DFT results

At the r2SCAN meta-GGA level, NbMnNi2 (I4/mmm) shows an atomic volume of 12.7 Å³/atom.
At the optPBE-vdW level, RhNiCuAl (Pmmm) shows an atomic volume of 12.7 Å³/atom.
According to r²SCAN+D3(BJ), CO2 (R-3c) (under an applied pressure of 4 GPa) has an atomic volume of 11.3 Å³/atom. In experiments on CO2 (Pa-3) at ambient pressure, the volume is 14.82 Å³/atom (150 K, diffraction).
At the MACE-MPA-0 (machine-learned potential) level, TiRu6Si5 (Cmmm) (uniaxially strained by -0.5% along [010]) shows an atomic volume of 12.9 Å³/atom.
According to SevenNet-l3i5 (machine-learned potential), Lu2Ni4InSi3 (P-4m2) has an atomic volume of 15.4 Å³/atom.
At the N12 level, SrPdCu4 (P-6m2) shows an atomic volume of 16.2 Å³/atom.
According to DFT (PBEsol), Ta4Os2NiPdSn4 (I-4) has an atomic volume of 19.1 Å³/atom.
According to optB88-vdW, Rb3TaSeTe3 (R3m) has an atomic volume of 40.7 Å³/atom.
At the SevenNet-0 (machine-learned potential) level, MgCdSe2 (P-4m2) shows an atomic volume of 28.4 Å³/atom.
According to r2SCAN meta-GGA, GeFe2O4 (Fd-3m) has an atomic volume of 10.5 Å³/atom. In the lab, it shows a volume of 10.63 Å³/atom (diffraction).
According to r2SCAN meta-GGA, Ag3Cu3Ga2 (Pmmm) has an atomic volume of 14.6 Å³/atom.
According to BEEF-vdW, LaPt2Ni (P4/mmm) has an atomic volume of 18.5 Å³/atom.
At the DFT (PBEsol) level, Rb2ZnSnTe4 (I-42m) (uniaxially strained by -0.5% along [001]) shows an atomic volume of 33.7 Å³/atom.
At the DFT (PBEsol) level, Cu2FeAl (Fm-3m) (remark: not the ground state) shows an atomic volume of 12.1 Å³/atom.
According to rev-vdW-DF2, Hf3PtSe8 (P1) (-1% biaxial strain in the (001) plane) has an atomic volume of 23.7 Å³/atom.
At the PET-MAD-S 1.6 (machine-learned potential) level, Hf3Zr3CoBi2 (P-62m) (biaxial ε∥ = -1%, (0001) plane) shows an atomic volume of 21.5 Å³/atom.
At the DFT-LDA level, LaY2RhPd2Ge3 (Amm2) shows an atomic volume of 18.9 Å³/atom.
At the r²SCAN+D3(BJ) level, SiI3At (Pmn21) (under an applied pressure of 4 GPa) shows an atomic volume of 34.5 Å³/atom.
According to r²SCAN+SOC, La3PtPd8 (R-3m) has an atomic volume of 19.2 Å³/atom.
According to r2SCAN meta-GGA, Zr2Ta2NbRu (C2/m) has an atomic volume of 19.3 Å³/atom.
At the PET-OMat-S (machine-learned potential) level, MnNi3 (P63/mmc) shows an atomic volume of 11.3 Å³/atom. In experiments on MnNi3 (Pm-3m), the volume is 11.60 Å³/atom (diffraction).
At the HSE06 hybrid DFT level, PtRh3Al4 (Im-3m) shows an atomic volume of 13.4 Å³/atom.
At the SCAN+rVV10 level, ZrTe (I41md) shows an atomic volume of 23.9 Å³/atom. As measured, ZrTe (P-6m2) has a volume of 23.68 Å³/atom (diffraction).
At the r2SCAN meta-GGA level, MgMnMo2O8 (P2) (biaxial ε∥ = -0.5%, (010) plane) shows an atomic volume of 11.0 Å³/atom.
At the r2SCAN meta-GGA level, Au7Mn2 (P-31m) (remark: not the ground state) shows an atomic volume of 17.3 Å³/atom.
At the PBEsol+D3(BJ) level, NaCuIn2Se4 (Fmm2) shows an atomic volume of 25.9 Å³/atom.
According to vdW-DF2, Sn3SiO8 (I-42m) has an atomic volume of 11.6 Å³/atom.
According to r2SCAN meta-GGA, Si7GeSn6 (Imm2) has an atomic volume of 26.2 Å³/atom.
According to DFT (PBEsol), Al2PAs (R-3m) has an atomic volume of 22.4 Å³/atom.
According to rev-vdW-DF2, Tl2TeS4 (C2/m) has an atomic volume of 26.5 Å³/atom.
According to DFT-LDA, Cu3Au-type Mn3Ge has an atomic volume of 11.3 Å³/atom.
At the r2SCAN meta-GGA level, MoPF6 (R-3) shows an atomic volume of 13.3 Å³/atom.